C4H12CuN8 (P-1): calculated and measured properties

Volume
- calculated, r²SCAN+rVV10: 8.65 Å³/atom
- lab: 9.36 Å³/atom (293 K, diffraction)